Computed values

r2SCAN+DMFT at 600 K with a fixed double counting predicts that tetragonal MnFeGa in P4/nmm (double counting: fixed, bands: r2scan, kelvin: 600, wavelength: 5000) has a computed paramagnetic-state gap in the dynamical mean-field theory calculation of optical properties of 0.0 eV, a reflectance at a wavelength of 5000 nm from dynamical mean-field theory of 81 %, an α(5000 nm) from DMFT of 23.8 per μm, a conductivity spectral weight from 0 to 0.5 eV in DMFT, normalised to its band-theory value of 93 %, a solar absorptance αs of a planar surface (DMFT) of 42.6 % and a DMFT-calculated visible light transmission (VLT) through a 10 nm metal layer of 23 %.
r2SCAN+DMFT at 600 K with no U on the anions and a fixed double counting gives orthorhombic CuNi₃O₆ in Cmmm (double counting: fixed, bands: r2scan, kelvin: 600, wavelength: 5000) a computed paramagnetic-state gap in the dynamical mean-field theory calculation of optical properties of 0.0 eV, a reflectance at a wavelength of 5000 nm from dynamical mean-field theory of 68 %, an α(5000 nm) from DMFT of 12.9 per μm, a conductivity spectral weight from 0 to 0.5 eV in DMFT, normalised to its band-theory value of 85 %, a solar absorptivity of the planar metal surface from dynamical mean-field theory of 48.2 % and a DMFT-calculated visible light transmission (VLT) through a 10 nm metal layer of 33 %.
r2SCAN+DMFT at 600 K with a fixed double counting predicts that FeAlSi in P4mm (double counting: fixed, bands: r2scan, kelvin: 600, wavelength: 5000) has a computed paramagnetic-state gap in the dynamical mean-field theory calculation of optical properties of 0.0 eV, a reflectance at a wavelength of 5000 nm from dynamical mean-field theory of 94 % and a solar absorptance αs of a planar surface (DMFT) of 54.1 %.
r2SCAN+DMFT at 600 K with no U on the anions gives ZnMn2Te4 in Fd-3m (double counting: following, bands: r2scan, kelvin: 600, wavelength: 5000) a computed paramagnetic-state gap in the dynamical mean-field theory calculation of optical properties of 0.0 eV, a reflectance at a wavelength of 5000 nm from dynamical mean-field theory of 78 %, an α(5000 nm) from DMFT of 19.2 per μm, a conductivity spectral weight from 0 to 0.5 eV in DMFT, normalised to its band-theory value of 83 %, a solar absorptivity of the planar metal surface from dynamical mean-field theory of 65.9 % and a DMFT-calculated visible light transmission (VLT) through a 10 nm metal layer of 52 %.
r2SCAN+DMFT at 600 K with a fixed double counting predicts that Heusler TiMnCo₂ (double counting: fixed, bands: r2scan, kelvin: 600, wavelength: 5000) has a computed paramagnetic-state gap in the dynamical mean-field theory calculation of optical properties of 0.0 eV, a reflectance at a wavelength of 5000 nm from dynamical mean-field theory of 81 %, an α(5000 nm) from DMFT of 24.2 per μm, a conductivity spectral weight from 0 to 0.5 eV in DMFT, normalised to its band-theory value of 48 %, a solar absorptance αs of a planar surface (DMFT) of 37 % and a DMFT-calculated visible light transmission (VLT) through a 10 nm metal layer of 13 %.
r2SCAN+DMFT at 600 K with J = 1.2 eV and a fixed double counting predicts that L10 MnGa in P4/mmm (j: 1.2, double counting: fixed, kelvin: 600, wavelength: 300) has a computed paramagnetic-state gap in the dynamical mean-field theory calculation of optical properties of 0.0 eV, a reflectance at a wavelength of 300 nm from dynamical mean-field theory of 54 %, an α(300 nm) from DMFT of 122.0 per μm, a conductivity spectral weight from 0 to 0.5 eV in DMFT, normalised to its band-theory value of 41 %, a solar absorptivity of the planar metal surface from dynamical mean-field theory of 41 % and a DMFT-calculated visible light transmission (VLT) through a 10 nm metal layer of 19 %.
r2SCAN+DMFT at 600 K with a fixed double counting gives Fe4Ni5Zn in P4/mmm (double counting: fixed, bands: r2scan, kelvin: 600, wavelength: 5000) a computed paramagnetic-state gap in the dynamical mean-field theory calculation of optical properties of 0.0 eV, a reflectance at a wavelength of 5000 nm from dynamical mean-field theory of 86 %, an α(5000 nm) from DMFT of 32.8 per μm, a conductivity spectral weight from 0 to 0.5 eV in DMFT, normalised to its band-theory value of 56 %, a solar absorptance αs of a planar surface (DMFT) of 30.7 % and a DMFT-calculated visible light transmission (VLT) through a 10 nm metal layer of 23 %.
PBEsol+DMFT at 600 K with U = 6 eV and no U on the anions predicts that orthorhombic MnFeO₃ in Ibca (u: 6.0, double counting: following, bands: pbesol, kelvin: 600, wavelength: 633) has a computed paramagnetic-state gap in the dynamical mean-field theory calculation of optical properties of 0.8 eV, a reflectance at a wavelength of 633 nm from dynamical mean-field theory of 17 %, an α(633 nm) from DMFT of 10.3 per μm, a photon energy at α = 5 × 10⁴ cm⁻¹ for an insulator in DMFT of 1.1 eV and a solar absorptance αs of the 200 nm insulating film (DMFT) of 72 %.
PBEsol+DMFT at 600 K with a fixed double counting gives rhombohedral Fe₆Co in R3̄m (double counting: fixed, bands: pbesol, kelvin: 600, wavelength: 5000) a computed paramagnetic-state gap in the dynamical mean-field theory calculation of optical properties of 0.0 eV, a reflectance at a wavelength of 5000 nm from dynamical mean-field theory of 88 %, an α(5000 nm) from DMFT of 37.7 per μm, a conductivity spectral weight from 0 to 0.5 eV in DMFT, normalised to its band-theory value of 59 %, a solar absorptivity of the planar metal surface from dynamical mean-field theory of 28.5 % and a DMFT-calculated visible light transmission (VLT) through a 10 nm metal layer of 18 %.
r2SCAN+DMFT at 600 K with no U on the anions and a fixed double counting gives La2Co2Ge2N in C2/m (double counting: fixed, bands: r2scan, kelvin: 600, wavelength: 5000) a computed paramagnetic-state gap in the dynamical mean-field theory calculation of optical properties of 0.0 eV, a reflectance at a wavelength of 5000 nm from dynamical mean-field theory of 86 %, an α(5000 nm) from DMFT of 27.4 per μm, a conductivity spectral weight from 0 to 0.5 eV in DMFT, normalised to its band-theory value of 93 %, a solar absorptance αs of a planar surface (DMFT) of 48.9 % and a DMFT-calculated visible light transmission (VLT) through a 10 nm metal layer of 31 %.
PBEsol+DMFT at 600 K with a U on the anions predicts that orthorhombic Mn₂V₃O₈ in Pca2₁ (double counting: following, bands: pbesol, kelvin: 600, wavelength: 633) has a computed paramagnetic-state gap in the dynamical mean-field theory calculation of optical properties of 0.4 eV, a reflectance at a wavelength of 633 nm from dynamical mean-field theory of 14 %, an α(633 nm) from DMFT of 5.2 per μm, a photon energy at α = 5 × 10⁴ cm⁻¹ for an insulator in DMFT of 1.9 eV and a solar absorptance αs of the 200 nm insulating film (DMFT) of 60 %.
r2SCAN+DMFT at 600 K with no U on the anions predicts that orthorhombic HfTiN in Pmn2₁ (double counting: following, bands: r2scan, kelvin: 600, wavelength: 633) has a computed paramagnetic-state gap in the dynamical mean-field theory calculation of optical properties of 0.0 eV, a reflectance at a wavelength of 633 nm from dynamical mean-field theory of 49 %, an α(633 nm) from DMFT of 52.6 per μm, a conductivity spectral weight from 0 to 0.5 eV in DMFT, normalised to its band-theory value of 96 %, a solar absorptivity of the planar metal surface from dynamical mean-field theory of 48 % and a DMFT luminous transmittance of a 10 nm thick film of 26.7 %.
r2SCAN+DMFT at 600 K with a fixed double counting predicts that monoclinic Mn₄FeAl₅ in C2/m (double counting: fixed, bands: r2scan, kelvin: 600, wavelength: 5000) has a computed paramagnetic-state gap in the dynamical mean-field theory calculation of optical properties of 0.0 eV, a reflectance at a wavelength of 5000 nm from dynamical mean-field theory of 83 %, an α(5000 nm) from DMFT of 26.0 per μm, a conductivity spectral weight from 0 to 0.5 eV in DMFT, normalised to its band-theory value of 40 %, a solar absorptance αs of a planar surface (DMFT) of 44.1 % and a DMFT-calculated visible light transmission (VLT) through a 10 nm metal layer of 30 %.
r2SCAN+DMFT at 600 K with a fixed double counting predicts that hexagonal Hf₂Mn₃Ni in P6₃/mmc (double counting: fixed, bands: r2scan, kelvin: 600, wavelength: 5000) has a computed paramagnetic-state gap in the dynamical mean-field theory calculation of optical properties of 0.0 eV, a reflectance at a wavelength of 5000 nm from dynamical mean-field theory of 84 %, an α(5000 nm) from DMFT of 28.9 per μm, a conductivity spectral weight from 0 to 0.5 eV in DMFT, normalised to its band-theory value of 95 %, a solar absorptance αs of a planar surface (DMFT) of 35.7 % and a DMFT-calculated visible light transmission (VLT) through a 10 nm metal layer of 17 %.
r2SCAN+DMFT at 600 K with a fixed double counting gives tetragonal Cr₈Re in I4/mmm (double counting: fixed, kelvin: 600, wavelength: 250) a computed paramagnetic-state gap in the dynamical mean-field theory calculation of optical properties of 0.0 eV and a reflectance at a wavelength of 250 nm from dynamical mean-field theory of 66 %.
r2SCAN+DMFT at 600 K with a U on the anions gives monoclinic SmTi₄N₆ in C2/m (double counting: following, bands: r2scan, kelvin: 600, wavelength: 633) (remark: 4f levels left out) a computed paramagnetic-state gap in the dynamical mean-field theory calculation of optical properties of 0.0 eV, a reflectance at a wavelength of 633 nm from dynamical mean-field theory of 23 %, an α(633 nm) from DMFT of 6.6 per μm, a conductivity spectral weight from 0 to 0.5 eV in DMFT, normalised to its band-theory value of 93 %, a solar absorptivity of the planar metal surface from dynamical mean-field theory of 70 % and a DMFT-calculated visible light transmission (VLT) through a 10 nm metal layer of 60.6 %.
r2SCAN+DMFT at 600 K with U = 10 eV and no U on the anions gives ilmenite-type MnSnO3 in R-3 (u: 10.0, double counting: following, bands: r2scan, kelvin: 600, wavelength: 633) a computed paramagnetic-state gap in the dynamical mean-field theory calculation of optical properties of 1.3 eV, a reflectance at a wavelength of 633 nm from dynamical mean-field theory of 13 %, an α(633 nm) from DMFT of 1.0 per μm, a photon energy at α = 5 × 10⁴ cm⁻¹ for an insulator in DMFT of 3.1 eV and a solar absorptance αs of the 200 nm insulating film (DMFT) of 18 %.
r2SCAN+DMFT at 600 K with no U on the anions and a fixed double counting predicts that orthorhombic Ca₂Co₂GeN in Immm (double counting: fixed, kelvin: 600, wavelength: 248) has a computed paramagnetic-state gap in the dynamical mean-field theory calculation of optical properties of 0.0 eV, a reflectance at a wavelength of 248 nm from dynamical mean-field theory of 29 %, an α(248 nm) from DMFT of 74.8 per μm, a conductivity spectral weight from 0 to 0.5 eV in DMFT, normalised to its band-theory value of 87 %, a solar absorptivity of the planar metal surface from dynamical mean-field theory of 49 % and a DMFT-calculated visible light transmission (VLT) through a 10 nm metal layer of 44 %.
r2SCAN+DMFT at 600 K with a fixed double counting gives orthorhombic DyFe₂B₂ in Fddd (double counting: fixed, bands: r2scan, kelvin: 600, wavelength: 5000) (remark: 4f levels left out) a computed paramagnetic-state gap in the dynamical mean-field theory calculation of optical properties of 0.0 eV, a reflectance at a wavelength of 5000 nm from dynamical mean-field theory of 81 %, an α(5000 nm) from DMFT of 24.1 per μm, a conductivity spectral weight from 0 to 0.5 eV in DMFT, normalised to its band-theory value of 100 %, a solar absorptance αs of a planar surface (DMFT) of 46.9 % and a DMFT-calculated visible light transmission (VLT) through a 10 nm metal layer of 29 %.
r2SCAN+DMFT at 600 K with no U on the anions gives orthorhombic SrNbO₃ in Pnma (double counting: following, kelvin: 600, wavelength: 633) a computed paramagnetic-state gap in the dynamical mean-field theory calculation of optical properties of 0.0 eV and an α(633 nm) from DMFT of 19.5 per μm.
r2SCAN+DMFT at 600 K with a fixed double counting gives cubic Fe₄B in Pm3̄m (double counting: fixed, bands: r2scan, kelvin: 600, wavelength: 5000) a computed paramagnetic-state gap in the dynamical mean-field theory calculation of optical properties of 0.0 eV, a reflectance at a wavelength of 5000 nm from dynamical mean-field theory of 83 %, an α(5000 nm) from DMFT of 27.1 per μm, a conductivity spectral weight from 0 to 0.5 eV in DMFT, normalised to its band-theory value of 50 %, a solar absorptance αs of a planar surface (DMFT) of 38.1 % and a DMFT-calculated visible light transmission (VLT) through a 10 nm metal layer of 24 %.
r2SCAN+DMFT at 600 K with a fixed double counting predicts that tetragonal Mn₄Fe₂Ga₃ in I4/mmm (double counting: fixed, bands: r2scan, kelvin: 600, wavelength: 5000) has a computed paramagnetic-state gap in the dynamical mean-field theory calculation of optical properties of 0.0 eV, a reflectance at a wavelength of 5000 nm from dynamical mean-field theory of 82 %, an α(5000 nm) from DMFT of 24.8 per μm, a conductivity spectral weight from 0 to 0.5 eV in DMFT, normalised to its band-theory value of 46 %, a solar absorptance αs of a planar surface (DMFT) of 41.6 % and a DMFT-calculated visible light transmission (VLT) through a 10 nm metal layer of 23 %.
r2SCAN+DMFT at 600 K with J = 1.2 eV and a fixed double counting predicts that hexagonal MnOs in P6̄m2 (j: 1.2, double counting: fixed, bands: r2scan, kelvin: 600, wavelength: 5000) has a computed paramagnetic-state gap in the dynamical mean-field theory calculation of optical properties of 0.0 eV, a reflectance at a wavelength of 5000 nm from dynamical mean-field theory of 89 %, an α(5000 nm) from DMFT of 42.2 per μm, a conductivity spectral weight from 0 to 0.5 eV in DMFT, normalised to its band-theory value of 73 %, a solar absorptivity of the planar metal surface from dynamical mean-field theory of 33 % and a DMFT-calculated visible light transmission (VLT) through a 10 nm metal layer of 15 %.
r2SCAN+DMFT at 600 K with J = 0.1 eV and a fixed double counting gives rhombohedral Ti₂Co₃Sn₂ in R3m (j: 0.1, double counting: fixed, bands: r2scan, kelvin: 600, wavelength: 5000) a computed paramagnetic-state gap in the dynamical mean-field theory calculation of optical properties of 0.0 eV, a reflectance at a wavelength of 5000 nm from dynamical mean-field theory of 61 %, an α(5000 nm) from DMFT of 9.7 per μm, a conductivity spectral weight from 0 to 0.5 eV in DMFT, normalised to its band-theory value of 94 %, a solar absorptivity of the planar metal surface from dynamical mean-field theory of 45.7 % and a DMFT-calculated visible light transmission (VLT) through a 10 nm metal layer of 18 %.
r2SCAN+DMFT at 600 K with no U on the anions gives monoclinic HfTi₅N₅ in Cm (double counting: following, bands: r2scan, kelvin: 600, wavelength: 5000) a computed paramagnetic-state gap in the dynamical mean-field theory calculation of optical properties of 0.0 eV, a reflectance at a wavelength of 5000 nm from dynamical mean-field theory of 86 %, an α(5000 nm) from DMFT of 29.6 per μm, a conductivity spectral weight from 0 to 0.5 eV in DMFT, normalised to its band-theory value of 100 %, a solar absorptance αs of a planar surface (DMFT) of 34.6 % and a DMFT-calculated visible light transmission (VLT) through a 10 nm metal layer of 31 %.
PBEsol+DMFT at 600 K with a fixed double counting gives L12 FeNi₃ (double counting: fixed, bands: pbesol, kelvin: 600, wavelength: 5000) a computed paramagnetic-state gap in the dynamical mean-field theory calculation of optical properties of 0.0 eV, a reflectance at a wavelength of 5000 nm from dynamical mean-field theory of 86 %, an α(5000 nm) from DMFT of 32.1 per μm, a conductivity spectral weight from 0 to 0.5 eV in DMFT, normalised to its band-theory value of 53 %, a solar absorptivity of the planar metal surface from dynamical mean-field theory of 30 % and a DMFT-calculated visible light transmission (VLT) through a 10 nm metal layer of 26 %.
r2SCAN+DMFT at 600 K with J = 0.55 eV and a fixed double counting predicts that tetragonal La₂Mn₃FeSi₄ in P4̄m2 (j: 0.55, double counting: fixed, bands: r2scan, kelvin: 600, wavelength: 5000) has a computed paramagnetic-state gap in the dynamical mean-field theory calculation of optical properties of 0.0 eV, a reflectance at a wavelength of 5000 nm from dynamical mean-field theory of 81 %, an α(5000 nm) from DMFT of 23.6 per μm, a conductivity spectral weight from 0 to 0.5 eV in DMFT, normalised to its band-theory value of 74 %, a solar absorptivity of the planar metal surface from dynamical mean-field theory of 49 % and a DMFT-calculated visible light transmission (VLT) through a 10 nm metal layer of 29 %.
As measured, Mn2AlB2 (Cmmm) has a band gap of 0 eV (metallic, no gap). r2SCAN+DMFT at 600 K with a fixed double counting gives MAB phase Mn₂AlB₂ (double counting: fixed, kelvin: 600, wavelength: 532) a computed paramagnetic-state gap in the dynamical mean-field theory calculation of optical properties of 0.0 eV, a reflectance at a wavelength of 532 nm from dynamical mean-field theory of 41 %, an α(532 nm) from DMFT of 50.2 per μm, a conductivity spectral weight from 0 to 0.5 eV in DMFT, normalised to its band-theory value of 89 %, a solar absorptivity of the planar metal surface from dynamical mean-field theory of 51 % and a DMFT-calculated visible light transmission (VLT) through a 10 nm metal layer of 33 %.
r2SCAN+DMFT at 600 K with a fixed double counting predicts that Mg2MnFe3 in P63/mmc (double counting: fixed, bands: r2scan, kelvin: 600, wavelength: 5000) has a computed paramagnetic-state gap in the dynamical mean-field theory calculation of optical properties of 0.0 eV, a reflectance at a wavelength of 5000 nm from dynamical mean-field theory of 85 %, an α(5000 nm) from DMFT of 29.7 per μm, a conductivity spectral weight from 0 to 0.5 eV in DMFT, normalised to its band-theory value of 76 %, a solar absorptance αs of a planar surface (DMFT) of 36.1 % and a DMFT-calculated visible light transmission (VLT) through a 10 nm metal layer of 23 %.
r2SCAN+DMFT at 600 K with a fixed double counting gives YCo9Si2 in I41/amd (double counting: fixed, kelvin: 600, wavelength: 450) a computed paramagnetic-state gap in the dynamical mean-field theory calculation of optical properties of 0.0 eV, a reflectance at a wavelength of 450 nm from dynamical mean-field theory of 57 %, an α(450 nm) from DMFT of 87.0 per μm, a conductivity spectral weight from 0 to 0.5 eV in DMFT, normalised to its band-theory value of 93 %, a solar absorptivity of the planar metal surface from dynamical mean-field theory of 34 % and a DMFT-calculated visible light transmission (VLT) through a 10 nm metal layer of 22 %.
r2SCAN+DMFT at 600 K with U = 6 eV, J = 0.3 eV and a fixed double counting predicts that orthorhombic Mn₅Ga₃ in Cmmm (u: 6.0, j: 0.3, double counting: fixed, bands: r2scan, kelvin: 600, wavelength: 5000) has a computed paramagnetic-state gap in the dynamical mean-field theory calculation of optical properties of 0.0 eV, a reflectance at a wavelength of 5000 nm from dynamical mean-field theory of 88 %, an α(5000 nm) from DMFT of 35.6 per μm, a conductivity spectral weight from 0 to 0.5 eV in DMFT, normalised to its band-theory value of 81 %, a solar absorptivity of the planar metal surface from dynamical mean-field theory of 41.5 % and a DMFT-calculated visible light transmission (VLT) through a 10 nm metal layer of 27 %.
In the lab, MnAs (P63/mmc) shows a band gap of 0 eV (metallic, no gap). r2SCAN+DMFT at 600 K with no U on the anions and a fixed double counting gives α-MnAs in P63/mmc (double counting: fixed, bands: r2scan, kelvin: 600, wavelength: 5000) a computed paramagnetic-state gap in the dynamical mean-field theory calculation of optical properties of 0.0 eV, a reflectance at a wavelength of 5000 nm from dynamical mean-field theory of 81 %, an α(5000 nm) from DMFT of 23.3 per μm, a conductivity spectral weight from 0 to 0.5 eV in DMFT, normalised to its band-theory value of 70 %, a solar absorptance αs of a planar surface (DMFT) of 41.5 % and a DMFT-calculated visible light transmission (VLT) through a 10 nm metal layer of 23 %.